Sc4Bi3S (space group Cmmm) | PBEsol | ΘD (elastic): 262.3 K
ScAg5 (space group C2/m) | r2SCAN | ΘD (elastic): 233.1 K
Al7Cu2NiRu4 (space group C2/m, No. 12) | PBEsol | ΘD (elastic): 482.6 K
CuAl3As2S2 (space group P-4m2) | PBEsol | ΘD (elastic): 383.4 K
AsGa3N2 (space group I-4m2, No. 119) | PBEsol | ΘD (elastic): 422.9 K
PbPt10Si (space group Pmmm, No. 47) | r2SCAN | ΘD (elastic): 196.9 K
Fe3Sn (space group Pm-3m, No. 221) | LDA | ΘD (elastic): 386.0 K
Al4CuNi2 (space group C2/m, No. 12) | PBEsol | ΘD (elastic): 449.9 K
CuPt (space group Pmmn, No. 59) | PBEsol | ΘD (elastic): 259.7 K; vs measured: CuPt (R-3m): Debye temperature 314 K (from the low-temperature heat capacity, on a sample with 50.44 at.% Pt)
P4SY5 (space group Immm, No. 71) | PBEsol | ΘD (elastic): 442.1 K
Al5Cu4Ir (space group C2/m, No. 12) | PBEsol | ΘD (elastic): 454.6 K
Ge4N8PbSi (space group I-4, No. 82) | r2SCAN | ΘD (elastic): 534.1 K
NbPd4Ti (space group C2/m, No. 12), using the TiVPd4 cell parameters | PBEsol | ΘD (elastic): 384.9 K
C4Hf2SiTi (space group P3m1, No. 156), ordering with P3m1 symmetry, 30% of pairs unlike | PET-OMat-S (machine-learned potential) | ΘD (elastic): 366.9 K
B4N3P (space group Amm2) | GFN1-xTB (tight binding) | ΘD (elastic): 1421 K
CdZrN2 (space group I41/amd) | r2SCAN | ΘD (elastic): 490.7 K